Simulation summary

Crystal & Space group & System & Functional & Remark & Mean atomic volume [Å³ per atom] & expt. \\
\hline
TaW4 & R-3m & - & hybrid DFT (HSE06) & - & 16.2 & - \\
SnGe$_4$C & I$\bar{4}$m2, no. 119 & pressure: 3 GPa & SCAN & - & 20.0 & - \\
NiAs-type TiSe & - & (11$\bar{2}$0) plane strained biaxially by -1% & r2SCAN+rVV10 & - & 16.9 & unstrained TiSe (P63/mmc): volume = 17.06 Å³/atom (diffraction) \\
MgInCu$_3$Ag & R3m, no. 160 & - & DFT (PBEsol) & - & 15.2 & - \\
Ca3Fe2PbO9 & P-3m1 & - & HSE12s & doubtful: it relaxed to a cell whose proportions differ from the given one's by over 8% & 12.0 & - \\
Hf$_2$SnS$_6$ & P$\bar{3}$m1, no. 164 & pressure: 1 GPa & r2SCAN+D3(BJ) & - & 21.9 & - \\
Lu$_2$RuNi$_3$ & R$\bar{3}$m, no. 166 & (10$\bar{1}$0) plane strained biaxially by -3.6% & PET-OMat-S (machine-learned potential) & - & 14.7 & - \\
AgPd & P4/nmm, no. 129 & superlattice with 4/4 periodicity & DFT (PBEsol) & - & 15.5 & - \\
SrPdCuGe2 & I-4m2 & at 4 GPa & DFT-LDA & - & 17.5 & - \\
h-BN & - & pressure: 4 GPa & rev-vdW-DF2 & - & 8.2 & BN (P63/mmc) at ambient pressure: volume = 9.04 Å³/atom (diffraction) \\
CuSn$_2$ & Fm$\bar{3}$m, no. 225 & - & DFT (PBEsol) & - & 21.7 & - \\
K2Li4PSb & Pmm2 & - & HISS & - & 24.6 & - \\
CuNiBi$_2$In$_8$ & I4/mmm, no. 139 & - & DFT (PBEsol) & - & 25.3 & - \\
TaNb$_3$V$_4$Al$_4$ & Pmm2, no. 25 & - & r2SCAN+SOC & - & 15.5 & - \\
Rb$_2$MnSnS$_4$ & I$\bar{4}$2m, no. 121 & - & Hartree-Fock & - & 31.2 & - \\
Ga$_2$Se$_2$Te & R3m, no. 160 & - & rVV10 & - & 24.8 & Ga2Se2Te (I41md): volume = 28.26 Å³/atom (diffraction) \\
Ti3AlN & Pm-3m & - & DFT (r2SCAN) & - & 13.9 & - \\
Hf$_3$TiCN$_2$ & I4mm, no. 107 & - & HSEsol & - & 12.7 & - \\
In5AsSb4 & Cm & - & HISS+SOC & - & 33.0 & - \\
LiCdAlTe$_3$ & Cm, no. 8 & - & GAM & - & 34.2 & - \\
La$_2$GaGe$_3$ & C2, no. 5 & - & DFT (r2SCAN) & - & 23.8 & - \\
Rh$_2$Cu & I4/mmm, no. 139 & - & PET-OMat-S (machine-learned potential) & - & 13.5 & - \\
CsNaCdTe2 & I-4m2 & - & BLYP & - & 40.6 & - \\
Pt3Ag & I4/mmm & - & EAM (force field) & - & 15.0 & Pt3Ag (Pm-3m): volume = 14.83 Å³/atom (diffraction) \\